crystal	symmetry	system	expt.	theory	remark	result
Sr2Pb3O8	C2/m	-	-	AM05	-	ΔEf -1.7 eV atom⁻¹
ordered Li0.5Na0.5IrO3	R3	-	-	mBEEF	-	atomic volume 10 Å3/atom
KPtH3	P63/mmc	on the lattice of KPdH3	-	PBEsol	-	computed electronic band gap 0.0 eV
ordered Hg0.5Cd0.5Se0.5Te0.5	R3m	-	-	PBEsol	-	ΔEf -0.3 eV atom⁻¹
ordered InAs0.5P0.5	P4/mmm	+0.75% shear strain between [001] and [110]	-	BEEF-vdW	doubtful: the k-mesh, or the interpolation on it, may be too coarse	strain energy per atom 0.052 meV/atom; shear component of the stress tensor 0.120 GPa
Pd6Se	R-3m	-2% uniaxial strain along [1-100]	-	GFN1-xTB (tight binding)	-	atomic volume 16 Å3/atom
L12 TiIr3	Pm-3m	at 2 GPa	TiIr3 (L1_2, Pm-3m) at ambient pressure: a = 3.847 Å	r2SCAN	-	unit-cell edge length a 3.843 Å; volumetric mass density 18.27 g/cm^3; mean distance to the closest neighbouring atom 2.717 Å; shortest Ir nearest-neighbour distance 2.717 Å; longest Ir–X distance (X = first-shell neighbor) 2.717 Å; volumetric change -0.618 %
Ag8Al	I4/mmm	-	-	r2SCAN	-	ΔEf 0.0 eV atom⁻¹
NaLaTi2O6	P4/mmm	-	-	HSEsol	-	computed electronic band gap 3.4 eV
Sc3Sb2Se	Immm	-	-	PBEsol	-	ΔEf -1.2 eV atom⁻¹
ferroelectric LiTaO3	R3c	-	band gap 4.7 eV	RS-DDH	-	computed electronic band gap 5.5 eV
TaW4MoAs6	P3m1	-1.6% uniaxial strain along [0001]	-	PBEsol	-	atomic volume 17 Å3/atom
IrTe6Br3	R-3c	-0.75% uniaxial strain along [0001]	-	rev-vdW-DF2	-	electron effective mass 0.30 m₀
Ag5Al6	Immm	at 4.5 GPa	-	PBEsol	-	longest Al–X distance (X = first-shell neighbor) 3.150 Å; volumetric change -4.394 %
Ga2TeSe2	P1	+2.4% biaxial strain in the (001) plane	unstrained Ga2TeSe2 (I41md): volume 28.26 Å³/atom (diffraction)	r2SCAN	-	atomic volume 29 Å3/atom
C4H6O2	P21/c	-	-	rMS-RPBEl	-	computed lowest direct bandgap 5.498 eV